Experimentally, Bi2SeO10Te2 (C2/c) has a density of 6.807 g/cm³ (calculated from unit cell, X-ray). When monoclinic Bi2SeO10Te2 (space group C2/c, No. 15) is calculated with r2SCAN+rVV10, the calculated density is 6.73 g cm⁻³, the E_compound − E_competing phases is 30 meV per atom and the energy of cohesion is 3.93 eV/atom.
Experiment gives InTlTe2 (I4/mcm) a bulk modulus of 19.4 GPa (tetragonal TlSe-type (B37), powder, high-pressure synchrotron XRD). We ran HSE06+D3 on TlSe-type InTlTe2 (space group I4/mcm, No. 140) and found that its HSE06 bulk modulus is 29 GPa, its G_HSE06 is 20 GPa, its elastic modulus E at the HSE06 level is 48 GPa, its average elastic wave velocity vm is 1.756 km s⁻¹ and its minimum shear modulus is 15.2 GPa.
We ran the RPA on the volume (on r2SCAN's orbitals) on orthorhombic Nb2LiO5 (space group Cmcm, No. 63) and found that its RPA equilibrium volume is 12.49 Å³ per atom.
We ran DFT-r2SCAN on L21 MnPd2Ge and found that its theoretical bandgap is 0.00 eV.
When the orthorhombic Rh5BaP3(130) surface (space group Cmcm, No. 63) is calculated with DFT-r2SCAN, the work function Φ is 3.87 eV.
We ran r2SCAN+rVV10 on CaZn2As2 (space group P-3m1) and found that its G is 42 GPa and its Young's modulus E is 104 GPa.
We ran DFT-r2SCAN on orthorhombic Si2Se (space group Imma, No. 74) and found that its formation energy per atom is -0.20 eV/atom.
When cubic GaAcO3 (space group Pm-3m, No. 221) is calculated with GW (G0W0 from r2SCAN), the theoretical bandgap is 5.50 eV.
We ran DFT-r2SCAN on the hexagonal V2GeN(10-10) surface (space group P63/mmc, No. 194) and found that its work function Φ is 3.69 eV.
When CdAsP (space group Pna21) is calculated with r2SCAN+rVV10, the formation energy per atom is -0.12 eV/atom.
When rhombohedral ZrSrN2 (space group R-3m, No. 166) is calculated with AFQMC on cohesion (with the RPA's size correction), the E_coh (AFQMC) is 5.94 eV/atom and the fraction of the cohesive energy due to electron correlation is 43 %.
We ran DFT-HSE06 on MgPtO3 (space group R-3) and found that its theoretical bandgap is 3.84 eV.
When α-Ga4GeO8 is calculated with DFT-HSE06, the theoretical direct band gap is 4.27 eV and the theoretical band gap including spin-orbit coupling is 4.25 eV.
When BeGeP2 (space group I-42d) is calculated with DFT-r2SCAN, the net spin moment is 0.00 Bohr magnetons per atom.
We ran DFT-HSE06 on MnTi2S6 (space group P-3m1) and found that its atomic volume is 21.9 Å³ per atom.
When the orthorhombic CdP2(110) surface is calculated with r2SCAN+rVV10, the surface energy γ is 0.74 J/m2.
When tetragonal SnCuPt2 (space group P4/mmm, No. 123) is calculated with DFT-r2SCAN, the theoretical bandgap is 0.00 eV.
When the orthorhombic CaK2Br4(111) surface (space group Pbam, No. 55) is calculated with DFT-r2SCAN, the surface energy γ is 0.22 J/m2.
When Gd2Ge2O7 (space group P1) is calculated with DFT-HSE06, the theoretical bandgap is 5.21 eV.
We ran PBEsol+DMFT at 600 K, paramagnetic on cubic Mo2SrBaO6 (space group Fm-3m, No. 225) and found that its DMFT mass enhancement is 1.62, its DMFT electronic specific heat coefficient per formula unit is 16.2 mJ/(mol K²), its largest DMFT instantaneous on-site magnetic moment (z component) is 1.80 μ_B, its largest long-lived local moment of the paramagnet along a single axis from dynamical mean-field theory is 0.59 μ_B and its paramagnetic DMFT band gap is 0.0 eV.
When triclinic MnAgF6 (space group P-1, No. 2) is calculated with DFT-HSE06, the formation energy per atom is -1.95 eV/atom.
When monoclinic Mg3Se2S (space group Cc, No. 9) is calculated with diffusion Monte Carlo on cohesion (with LDA's fixed nodes, against r2SCAN+rVV10), the change in cohesive energy on going from DFT to diffusion QMC is -0.13 eV/atom.
When rhombohedral MnBi2Te4 (space group R-3m, No. 166) is calculated with r2SCAN+rVV10, the net spin moment is 0.00 Bohr magnetons per atom.
We ran DFT-r2SCAN on monoclinic PdSm2O4 (space group P21/c, No. 14) (remark: 4f levels left out) and found that its theoretical bandgap is 0.50 eV.
We ran r2SCAN+U+rVV10 on tetragonal CuCaF4 (space group I4/mcm, No. 140) and found that its theoretical bandgap is 3.79 eV.
We ran DFT-HSE06 on orthorhombic YBO3 (space group Pnma, No. 62) and found that its formation energy per atom is -3.19 eV/atom.
When trigonal Y2O2Se (space group P-3m1, No. 164) is calculated with DFT-r2SCAN, the net spin moment is 0.00 Bohr magnetons per atom.
We ran DFT-r2SCAN on rhombohedral AlZnSbTe (space group R3m, No. 160) and found that its atomic volume is 29.1 Å³ per atom.
We ran DFT-r2SCAN on tetragonal Ga4Co3Mn (space group I4/mmm, No. 139) and found that its compression modulus is 133 GPa.
As measured, VC (Fm-3m) has a shear modulus of 157 GPa (298 K) and a Young's modulus of 422 GPa. We ran DFT-r2SCAN on rock-salt VC (space group Fm-3m) and found that its G is 228.8 GPa and its Young's modulus E is 555 GPa.
When Rb2NaBiF6 (space group Fm-3m) is calculated with DFT-r2SCAN, the G is 19 GPa and the Young's modulus E is 50 GPa.
When V2IrB2 (space group Pnnm) is calculated with DFT-r2SCAN, the compression modulus is 297 GPa.